1. InAuPt₂ (space group I4/mmm, tetragonal): r2SCAN average atomic basin volume of platinum from Bader analysis 18.2 Å³, average atomic basin volume of gold from Bader analysis 17.3 Å³, average atomic basin volume of indium from Bader analysis 13.5 Å³
2. Sn₂CoCa₂ (space group C2/m, monoclinic): r2SCAN Co 3d orbital occupancy per atom 7.8, centroid of the occupied Co 3d PDOS (EF = 0) -2.34 eV, Sn 5s orbital occupancy per atom 1.6, centroid of the occupied Sn 5s PDOS (EF = 0) -7.37 eV, Sn 5p orbital occupancy per atom 3.7, centroid of the occupied Sn 5p PDOS (EF = 0) -2.12 eV
3. Bi₂GaIn₉ (space group P4/mmm, tetragonal): r2SCAN calculated band gap with SOC 0.00 eV
4. Fr2NaLuI6 (space group Fm-3m): r2SCAN + spin-orbit coupling VB spin splitting 0.00 meV, valence-band linear Rashba/Dresselhaus spin-splitting coefficient 0.00 eV Å, conduction-band spin splitting Δc 0.00 meV, conduction band spin splitting parameter αc 0.00 eV Å
5. ZrLiRbSe₃ (space group P2₁/m, monoclinic): r2SCAN+rVV10 electron effective mass along the b axis 0.35 m₀, electron effective mass along the a axis 2.7 m₀
6. MoPaBaO₆ (space group P-31c, trigonal): r2SCAN average molybdenum spin moment with its induced spin polarisation included 1 μB
7. PrB₂C₂ (space group P4/mbm, tetragonal): r2SCAN interband ε2 at 0.5 eV 13, interband ε2 at 0.75 eV 12, interband ε2 at 1 eV 4.4, interband ε2 at 1.25 eV 2.3, interband ε2 at 1.5 eV 2.0, interband ε2 at 2 eV 5.3
8. AgPuP₂O₈ (space group P-1, triclinic): r2SCAN formation energy relative to the convex hull 45 meV per atom, cohesive energy Ec 5.27 eV/atom, density 5.10 g/cm^3
9. CuHgPO4 (space group C2/m): HSE06 size of the largest magnetic moment inside any copper atomic sphere 0.76 μB
10. CsZn4SbO7 (space group P63mc): r2SCAN Sb 5p orbital occupancy per atom 1.1, antimony 5p band centre (filled states only, valence band top at zero) -4.79 eV, O 2p orbital occupancy per atom 5.3, oxygen 2p band centre (filled states only, valence band top at zero) -2.48 eV
11. GaSe₂ (space group P-1, triclinic): r2SCAN+rVV10 modulus of elasticity in shear 13.2 GPa, E-modulus 33.0 GPa, Poisson ratio 0.25, density 4.73 g/cm^3, bulk modulus B 14.9 GPa, universal anisotropy index (5G_V/GR + KV/KR − 6) 5.1
12. ErPS (space group Pnma): r2SCAN C44 47.8 GPa, C55 48.7 GPa, C66 51.7 GPa
13. Ru5Rh4 (space group I4/mmm): r2SCAN minimum ruthenium–rhodium bond distance d_min 2.64 Å, distance between nearest ruthenium atoms 2.65 Å
14. GdKCs₂Br₆ (space group Fm-3m, cubic): r2SCAN+rVV10 NV (300 K) 5.6e+20 cm⁻³, valence-band separation Ev1 − Ev2 within the VBM spin channel 0.00 eV, absolute VBM↑–VBM↓ separation 0.00 eV
15. As4S4 (space group C2/c): r2SCAN+rVV10 ΔEf -0.16 eV/atom [measured: formation enthalpy -134.7 kJ/mol, or -0.1745 eV/atom (298.15 K, fluorine bomb calorimetry)]
16. Ag₃MgSr₂ (space group Cm, monoclinic): r2SCAN C44 19.7 GPa, C55 15.0 GPa, C66 18.4 GPa, C15 2.3 GPa, C25 7.3 GPa, C35 -2.5 GPa
17. Ga₂AuCuCa (space group I-4m2, tetragonal): r2SCAN average Bader charge of Ca 1.44 e, average Bader charge of Cu -0.25 e, average Bader charge of Au -1.07 e, average Bader charge of Ga -0.06 e
18. C₁₅H₁₆ClCuN₃O₂ (space group P-1, triclinic): r2SCAN+rVV10 ΔEf -0.15 eV/atom
19. LaAl2 (space group P6/mmm): r2SCAN plasma frequency 3.76 eV, rms Fermi velocity ⟨v_F²⟩^(1/2) 5.15 ×10⁵ m/s, ρ·λ 18.6 ×10⁻¹⁶ Ω m², ωp,min 2.98 eV, ħω_p (max) 4.10 eV, resistivity scaling figure of merit ρλ for the best axis 16.2 ×10⁻¹⁶ Ω m²
20. Ir₄TaLa₂Ge₃ (space group P-4m2, tetragonal): r2SCAN interband ε2 at 0.5 eV 52, interband ε2 at 0.75 eV 33, interband ε2 at 1 eV 28, interband ε2 at 1.25 eV 20, interband ε2 at 1.5 eV 18, interband ε2 at 2 eV 14
21. NaTm(SeO4)2 (space group P-1): r2SCAN C24 -5.5 GPa, C25 1.3 GPa, C26 10.4 GPa, C34 2.9 GPa, C35 2.7 GPa, C36 11.5 GPa
22. HfTiRh (space group I4mm): r2SCAN minimum titanium–rhodium bond distance d_min 2.71 Å, minimum hafnium–rhodium bond distance d_min 2.80 Å
23. CoNbB (space group P2₁/m, monoclinic): r2SCAN Nb-4d N(EF) per eV per Nb atom 0.37, Co-3d N(EF) per eV per Co atom 0.68, B-2p N(EF) per eV per B atom 0.14
24. Sr2Ni5Sn4 (space group C2/m): r2SCAN interband ε2 at 0.5 eV 58, interband ε2 at 0.75 eV 33, interband ε2 at 1 eV 28, interband ε2 at 1.25 eV 24, interband ε2 at 1.5 eV 19, interband ε2 at 2 eV 12